Computed values

Crystal & Symmetry & observed & Functional & Volume [Å³ per atom] \\
\hline
Cu2ZnSiTe4 & I-42m & - & HSE06+D3 & 25.5 \\
tetragonal Ta$_2$Gd$_2$O$_5$N$_2$ & I4$_1$22, tetragonal & - & r2SCAN meta-GGA & 12.9 \\
tetragonal magnesium cadmium antimonide (MgCd$_2$Sb$_2$) & P4$_2$/nmc, tetragonal & - & r2SCAN+rVV10 & 29.9 \\
Sc3Zr2Mo4C9 & R-3m & - & r2SCAN meta-GGA & 11.4 \\
orthorhombic indium fluoride (InF$_3$) & Cmcm, orthorhombic & InF3 (R-3c): volume = 15.19 Å³/atom (diffraction) & r2SCAN meta-GGA & 17.9 \\
orthorhombic lithium indium antimonide (LiInSb$_2$) & Pca2$_1$, orthorhombic & - & r2SCAN+rVV10 & 28.3 \\
trigonal Re-Os-Pt compound Re$_8$OsPt & P-3m1, trigonal & - & r2SCAN meta-GGA & 14.6 \\
monoclinic SrCs$_3$SiS$_4$Br & P2$_1$/c, monoclinic & - & r2SCAN meta-GGA & 34.1 \\
trigonal In$_3$CdAsSe$_4$ & P3m1, trigonal & - & r2SCAN+rVV10 & 27.9 \\
rhombohedral scandium zirconium nitride (ScZrN$_2$) & R-3m, rhombohedral & - & r2SCAN+rVV10 & 11.6 \\
Ga4Si & I4/m & - & DFT (PBEsol) & 17.1 \\
rhombohedral YBO$_3$ & R-3c, rhombohedral & YBO3 (Cmcm): volume = 10.89 Å³/atom (diffraction) & r2SCANh & 11.8 \\
rhombohedral thallium lanthanum tin selenide (TlLaSn$_3$Se$_5$) & R3m, rhombohedral & - & r2SCAN meta-GGA & 29.9 \\
trigonal lithium zirconium sulfide (Li$_2$Zr$_7$S$_9$) & P-3m1, trigonal & - & r2SCAN meta-GGA & 17.8 \\
hexagonal Y-Re-In compound Y$_3$Re$_5$In & P6$_3$/mmc, hexagonal & - & r2SCAN meta-GGA & 19.3 \\
tetragonal beryllium arsenide (Be$_3$As$_2$) & P-4m2, tetragonal & - & r2SCAN meta-GGA & 14.7 \\
tetragonal MgCaSi$_2$As$_4$ & I-4, tetragonal & - & r2SCAN meta-GGA & 24.0 \\
cubic platinum selenide (PtSe$_2$) & Fd-3m, cubic & PtSe2 (P-3m1): volume = 20.18 Å³/atom (diffraction) & HSE06 hybrid DFT & 23.8 \\
Ba2InPaS6 & P21/c & - & r2SCAN meta-GGA & 26.8 \\
monoclinic HgGeS & P2$_1$/m, monoclinic & - & r2SCAN+rVV10 & 24.3 \\
monoclinic nickel fluoride (Ni$_2$F$_5$) & C2/c, monoclinic & - & r2SCAN+U & 11.2 \\
CsSn2Br5 & I4/mcm & volume = 34.36 Å³/atom (diffraction) & r2SCAN+rVV10 & 33.7 \\
hexagonal Bi$_2$Ge$_2$Te$_5$ & - & - & rev-vdW-DF2 & 31.2 \\
orthorhombic CrLi$_3$F$_6$ & - & - & r2SCAN+U & 9.9 \\